Simulation summary

compound	symmetry	system	expt.	method	remark	result
La2Ni9Si	Cmmm, #65	neutral La monovacancy (VLa), simulation box of 36 atoms	-	vdW-DF3-opt2	-	N(E) within ~0.4 eV of EF 1.135 states/eV per atom
Ni5Ge3	P6_3/mcm, #193	neutral Ni monovacancy (VNi) (5-fold site), simulation box of 32 atoms	-	DFT (PBEsol)	-	N(E) within ~0.4 eV of EF 0.428 states/eV per atom
Co12Al11CdSi6	P31m, #157	-	-	OFR2	-	N(E) within ~0.4 eV of EF 0.608 states/eV per atom
Nb2WSi3C6	P3m1	-	-	optB88-vdW	-	N(E) within ~0.4 eV of EF 0.294 states/eV per atom
Ti3Ir2In3	P-62m	-	-	DFT (PBEsol)	-	N(E) within ~0.4 eV of EF 0.536 states/eV per atom
CaLaN4	C2	neutral La-on-Ca antisite, 24-atom cell	-	DFT-LDA	-	N(E) within ~0.4 eV of EF 0.438 states/eV per atom
Ag10In3SnSb2	Pm	neutral In vacancy (next to 12 Ag), 32-atom cell	-	hybrid DFT (HSE06)	doubtful: a label or description may not fit the structure that was computed	N(E) within ~0.4 eV of EF 0.266 states/eV per atom
TaSiC2	P-4m2, #115	neutral Si monovacancy (VSi), simulation box of 32 atoms	-	DFT (PBEsol)	-	N(E) within ~0.4 eV of EF 0.327 states/eV per atom
NbRu2Al	Fm-3m	V substituting for Al, 1 in 8	-	WC	-	N(E) within ~0.4 eV of EF 0.263 states/eV per atom; spin polarization near the Fermi level 21.77 %; net spin magnetic moment per cell 1.2 μB; highest spin moment of any atom 0.858 μB
ZrPtPd2	P4/mmm, #123	-	-	hybrid DFT (HSE06)	doubtful: the average over energy may be far from the value at the Fermi level itself, and can even change the other way	N(E) within ~0.4 eV of EF 0.326 states/eV per atom
MnFe2Co3Ni4	Pmm2, #25	-	-	DFT (r2SCAN)	-	N(E) within ~0.4 eV of EF 0.761 states/eV per atom; spin polarization near the Fermi level -61.90 %; highest spin moment of any atom 3.491 μB
TiWMn4	F-43m, #216	Zr incorporated on the Ti sublattice (ZrTi), 1 in every 4 substituted	-	DFT (PBEsol)	-	N(E) within ~0.4 eV of EF 1.435 states/eV per atom
Cr2Rh9Co	P4/mmm	Mn substituting for Co, 1 in 4	-	DFT (r2SCAN)	-	N(E) within ~0.4 eV of EF 1.062 states/eV per atom; spin polarization near the Fermi level 22.18 %; net spin magnetic moment per cell 24.53 μB; highest spin moment of any atom 3.808 μB
TaW2MoSe8	Cm, #8	neutral Se on the W site (SeW) (site 2 of 2), simulation box of 24 atoms	-	HSE06+D3(BJ)	-	N(E) within ~0.4 eV of EF 0.140 states/eV per atom
Y8IrZn2	P-1, #2	neutral Zn monovacancy (VZn), simulation box of 33 atoms	-	hybrid DFT (HSE06)	-	N(E) within ~0.4 eV of EF 0.636 states/eV per atom
Chevrel phase CaMo6S8	-	B incorporated on the S sublattice (BS) (next to 1 Ca and 3 Mo), 1 in every 16 substituted	-	hybrid DFT (HSE06)	-	N(E) within ~0.4 eV of EF 0.264 states/eV per atom
Ca2CoPt3Si4	P-4m2, #115	neutral Si monovacancy (VSi) (site 2 of 3), simulation box of 30 atoms	-	hybrid DFT (HSE06)	doubtful: the cells may be in different spin or electronic states, so their differences needn't come from the stated change	N(E) within ~0.4 eV of EF 0.370 states/eV per atom; spin polarization near the Fermi level 1.69 %; net spin magnetic moment per cell 5.078 μB; highest spin moment of any atom 1.802 μB
Ta2Ru3Co3	P-4m2, #115	Zr incorporated on the Ta sublattice (ZrTa) (next to 8 Co and 4 Ru), 1 in every 8 substituted	-	hybrid DFT (HSE06)	-	N(E) within ~0.4 eV of EF 0.641 states/eV per atom
LaYMo2O8	I-4m2, #119	-	-	DFT (r2SCAN)	-	N(E) within ~0.4 eV of EF 0.304 states/eV per atom; spin polarization near the Fermi level 95.19 %; highest spin moment of any atom 0.528 μB
Sc3PdO	Cmcm, #63	N incorporated on the O sublattice (NO), 1 in every 6 substituted	-	HSEsol	-	N(E) within ~0.4 eV of EF 0.551 states/eV per atom
La5AgSn2	I4/mmm, #139	-	-	r2SCAN+rVV10+SOC	-	N(E) within ~0.4 eV of EF 1.005 states/eV per atom
PbFCl-type cerium oxychloride	-	neutral Li interstitial (Li_i), simulation box of 24 atoms	-	DFT (PBEsol)	-	N(E) within ~0.4 eV of EF 2.078 states/eV per atom; spin polarization near the Fermi level 87.21 %; net spin magnetic moment per cell 8.879 μB; highest spin moment of any atom 1.020 μB
Y3GaO	Cmcm, #63	-	-	hybrid DFT (HSE06)	-	N(E) within ~0.4 eV of EF 0.526 states/eV per atom
Ti3FeIr2	P4/mmm, #123	-	-	DFT (r2SCAN)	-	N(E) within ~0.4 eV of EF 0.711 states/eV per atom
Ca2IrRhSi2	P2_1/m, #11	-	-	DFT (PBEsol)	-	N(E) within ~0.4 eV of EF 0.480 states/eV per atom
Ir5Rh3	Cmmm, #65	-	-	r2SCAN+SOC	-	N(E) within ~0.4 eV of EF 1.045 states/eV per atom
HfTiInAl	P4mm	Zr substituting for Hf, 1 in 8	-	DFT (r2SCAN)	-	N(E) within ~0.4 eV of EF 0.695 states/eV per atom
CaCu2Ga3	P6/mmm, #191	neutral Ca monovacancy (VCa), simulation box of 36 atoms	-	DFT (r2SCAN)	-	N(E) within ~0.4 eV of EF 0.290 states/eV per atom
L21 NbCo2Al	-	-	ordered moment = 0.67 μB (for Co)	GAM	-	N(E) within ~0.4 eV of EF 0.410 states/eV per atom; highest spin moment of any atom 1.145 μB
FeCo3Ga2	P-3m1, #164	-	-	HISS	-	N(E) within ~0.4 eV of EF 0.442 states/eV per atom; spin polarization near the Fermi level -48.34 %; highest spin moment of any atom 3.246 μB
Mg2Rh5CoB2	P4/mbm, #127	neutral B on the Rh site (BRh) (14-fold site), simulation box of 40 atoms	-	DFT (PBEsol)	-	N(E) within ~0.4 eV of EF 0.541 states/eV per atom; spin polarization near the Fermi level -27.34 %; net spin magnetic moment per cell 8.612 μB; highest spin moment of any atom 1.997 μB
Z phase (NbCrN)	-	Sn incorporated on the Cr sublattice (SnCr), 1 in every 8 substituted	-	DFT (r2SCAN)	-	N(E) within ~0.4 eV of EF 0.417 states/eV per atom